Simulation summary

Task: estimate the r²SCAN result for Tb2Se3 [Pnma].
Answer: bulk modulus B0 72 GPa

Task: estimate the r²SCAN+rVV10 result for the (51-1) surface of Ta6Nb5 [C2/m].
Answer: workfunction 4.82 eV

Task: estimate the r²SCAN result for Na4Sr2MgSi2N6 [C2/m].
Answer: net magnetic moment μ 0.00 Bohr magnetons per atom

Q: What does r²SCAN give for Sc2GeO5 [Amm2]?
A: The electronic dielectric constant is 3.97, the frequency of the softest optical mode at the Brillouin-zone center is 88 cm⁻¹, the highest zone-centre phonon wavenumber with the longitudinal-optical (LO) correction is 845 cm⁻¹ and the mean wavenumber of the polar vibrational modes is 124 cm⁻¹.

Task: estimate the r²SCAN result for Zr2Pd [Cmcm].
Answer: net magnetic moment μ 0.00 Bohr magnetons per atom

Q: What does r²SCAN give for pyrochlore Nd2Pt2O7 (remark: 4f moments left out)?
A: The net magnetic moment μ is 0.00 Bohr magnetons per atom.

Task: estimate the r²SCAN, from the optical spectrum result for CrB-type ZrAl.
Answer: Drude plasma energy ħω_p 4.47 eV

Task: estimate the r²SCAN+rVV10 result for Bi2Ge3O9 [P63/m].
Answer: formation enthalpy -1.70 eV/atom

Q: What does r²SCAN give for the (311) surface of Ba2LuOsO6 [Fm-3m] (remark: may be polar)?
A: The surface energy γ is 1.50 J/m2.

Q: What does r²SCAN+rVV10 give for Ca3YSe4 [Cmmm]?
A: The G is 41 GPa and the Young's modulus (Y) is 101 GPa.

Q: What does a photodiode's simulation (drift-diffusion, with HSE06's gap and carriers and r²SCAN+rVV10's spectrum) give for hawleyite (CdS)?
A: The quantum efficiency under 850 nm illumination is 0.00 %.

Task: estimate the r²SCAN result for the BiTiNbO6(110) surface [Pna21].
Answer: surface energy γ 0.70 J/m2

Task: estimate the HSE06 result for Al2SiTe [I-42d].
Answer: calculated smallest direct band-gap energy Eg,dir 1.59 eV

Task: estimate the PBEsol result for chalcopyrite CuGaTe2 [I-42d] (temperature: 300).
Answer: phonon thermal conductivity κph in the best heat-conducting direction at room temperature (Boltzmann transport, PBEsol functional) 12.95 W m-1 K-1, directionally averaged isotopically pure lattice thermal conductivity κ_lat at room temperature from the Boltzmann transport equation with the PBEsol functional 13.22 W m-1 K-1, τ_4ph⁻¹/τ_tot⁻¹ of heat-carrying modes (300 K, BTE, PBEsol) 17.1 %, thermal-conductivity-weighted median phonon mean free path Λ50 at room temperature (Boltzmann transport, PBEsol) 188.3 nm, lattice thermal conductivity along the a axis at room temperature from the Boltzmann transport equation with the PBEsol functional 12.95 W m-1 K-1 and BTE-calculated LTC parallel to the b axis at room temperature using the PBEsol functional 12.95 W m-1 K-1
Experimentally, it has a thermal conductivity of 7.4 W/(m K) (300 K).

Task: estimate the r²SCAN result for C15 LaNi2 [Fd-3m].
Answer: phonon-limited resistivity at room temperature along the most conductive direction (r2SCAN) 32.98 μΩ-cm

Q: What does r²SCAN give for FeB4 [Pnnm]?
A: The mean imaginary relative permittivity ε″ due to interband transitions in the 800–2500 nm range is 18.1, the volume-normalized absorption cross-section of a small spherical particle in water, averaged over λ = 700–1350 nm is 8.3 μm² per μm³ and the volume-normalized absorption cross-section of a small spherical particle in water, averaged over λ = 400–700 nm is 7.4 μm² per μm³.

Task: estimate the Boltzmann equation in r²SCAN+rVV10 result for Mg2CdZn2S5 [I-4m2].
Answer: ratio of coherence conductivity κc to total lattice thermal conductivity κL at room temperature (BTE with the r2SCAN functional) 1.86 %, anisotropy factor κ_lat(max)/κ_lat(min) at room temperature from the BTE with the r2SCAN meta-GGA 1.72, smallest eigenvalue of the κL tensor at room temperature (r2SCAN-BTE) 6.20 W m-1 K-1, average relative linewidth ⟨Γ/ω⟩ at room temperature from the r2SCAN phonon Boltzmann equation 1.41 % and average lattice thermal conductivity at room temperature (r2SCAN+rVV10) 9.2 W m-1 K-1

Task: estimate the r²SCAN result for the Y2ZrO5(11-2) surface [C2/c].
Answer: surface energy γ 0.65 J/m2

Q: What does r²SCAN+rVV10 give for KCdAs [P4/nmm]?
A: The formation enthalpy is -0.56 eV/atom.

Q: What does r²SCAN+U with independent particles and r²SCAN+U's gap give for Mn5O8 [C2/m]?
A: The polarization anisotropy of the absorption onset is 0.41 eV, the ε∞ (IPA) is 7.05, the optical absorption coefficient α at 589 nm is 14.19 per μm and the photovoltaic efficiency limit for an absorber thickness of 50 nm is 15.3 %.

Task: estimate the anisotropic Eliashberg theory in r²SCAN result for La3OsSi2 [Pnma].
Answer: Tc (anisotropic Eliashberg, r2SCAN) 10.9 K

Task: estimate the r²SCAN result for CuMn2Te4 [Fd-3m].
Answer: G 19 GPa and Young's modulus (Y) 50 GPa

Task: estimate the r²SCAN result for LaMg3Ga2 [C2/m].
Answer: bulk modulus B0 54 GPa

Q: What does r²SCAN give for the Sr3Ga2O6(001) surface [I4/mmm]?
A: The surface energy γ is 0.75 J/m2.